Calculated properties

PET-OMat-S (machine-learned potential) run on titanium tantalum oxide (TiTaO4) [P-4m2], external pressure of 4 GPa finished: volume per atom = 10.2 Å³/atom
Tersoff (force field) run on SiGe [C2/c] finished: volume per atom = 21.3 Å³/atom
MACE-MPA-0 (machine-learned potential) run on tetragonal BaNi2As2 [I4/mmm], -1.2% uniaxial strain along [110] finished: volume per atom = 20.2 Å³/atom
PET-OMat-S (machine-learned potential) run on Ag1 B1 S2 [R3m] finished: volume per atom = 16.6 Å³/atom
PET-OMat-S (machine-learned potential) run on ordered SnS1.25Se0.75 [Cm] finished: volume per atom = 25.6 Å³/atom
DFT-PBEsol run on ordered Sn0.5Si0.125Ge0.375 [P3m1], (0001) biaxial strain, ε = +3% finished: volume per atom = 29.4 Å³/atom
PBE+D3(BJ) run on RbAsF6 [R-3], at 6 GPa finished: volume per atom = 13.6 Å³/atom
PBE+D3(BJ) run on C1 Ge2 O2 [I-4m2], (001) biaxial strain, ε = -2.4% finished: volume per atom = 12.0 Å³/atom
PET-OMat-S (machine-learned potential) run on AgGaTe2 [Aem2] finished: volume per atom = 32.0 Å³/atom; vs lab value: AgGaTe2 (I-42d): volume 29.51 Å³/atom (diffraction)
DFT-PBEsol run on Ag-Al compound AgAl3 [Cmmm] finished: volume per atom = 16.3 Å³/atom
SevenNet-0 (machine-learned potential) run on As1 Er1 La1 P1 [R3m], uniaxially strained by +0.5% along [0001] finished: volume per atom = 25.7 Å³/atom
DFT-PBEsol run on Ge3 P4 [P6_3/m] finished: volume per atom = 23.0 Å³/atom
Stillinger-Weber (force field) run on ordered Cd0.25Hg0.25Zn0.5S [Cm], (100) biaxial strain, ε = -3% finished: volume per atom = 21.5 Å³/atom
DFT-PBE run on niobium molybdenum nitride (NbMoN2) [P-6m2], external pressure of 7.5 GPa finished: volume per atom = 10.3 Å³/atom
DFT-PBEsol run on Cd2 Hg1 S1 Te2 [P3m1] finished: volume per atom = 30.9 Å³/atom
PET-OMat-S (machine-learned potential) run on Ag1 La3 S7 Si1 [P6_3], uniaxially strained by -0.75% along [0001] finished: volume per atom = 23.1 Å³/atom; vs lab value: unstrained Ag1 La3 S7 Si1 (P63): volume 22.67 Å³/atom (293 K, diffraction)